Computed values

crystal, symmetry, system, observed, theory, remark, volume per atom [Å³ per atom]
MnCo3Ga2, "P-3m1, No. 164", -, -, MACE-MPA-0 (machine-learned potential), -, 11.9
CSe2, "Pbcn, No. 60", -, -, rVV10, -, 28.6
Ti2Ga3, Cmcm, -, Ti2Ga3 (P4/m): volume 15.84 Å³/atom (diffraction), PBEsol, -, 15.5
NaLiZnS2, "P3m1, No. 156", ε_biax = +1.5% in the (0001) plane, -, HSE06, -, 18.8
Sc3RuIr2Al3, P-62m, -, -, r2SCAN, -, 16.7
La4Bi3Te, "P2/c, No. 13", -, -, PET-OMAD-S (machine-learned potential), doubtful: it relaxed to a cell whose proportions differ from the given one's by over 8%, 34.9
Zr2V6SiGe3, "C2, No. 5", -, -, PBEsol, -, 15.0
Hf4Fe3Ir, P4/mmm, -, -, MACE-MPA-0 (machine-learned potential), -, 15.9